{"formula": "rubidium calcium fluoride (RbCaF3)", "sg": "Pm-3m, no. 221", "experiment": "volume 17.56 Å³/atom (diffraction)", "xc": "optB86b-vdW", "atomic volume [Å³ per atom]": 18}
{"formula": "gray arsenic", "sg": "R-3m, no. 166", "experiment": "C33 59.1 GPa (α-As), C44 22.6 GPa (α-As), C66 50 GPa (single crystal, ultrasonic pulse echo)", "xc": "r2SCAN+rVV10", "C33 [GPa]": 28.1, "C44 [GPa]": 39.1, "C66 [GPa]": 45.3}
{"formula": "RbY(TeO3)2", "sg": "Pnma", "experiment": "volume 17.90 Å³/atom (298 K, diffraction)", "xc": "vdW-DF3-opt2", "atomic volume [Å³ per atom]": 17}
{"formula": "Na7Co2O6", "sg": "C2/c, no. 15", "experiment": "volume 14.47 Å³/atom (diffraction)", "xc": "optB86b-vdW", "atomic volume [Å³ per atom]": 14}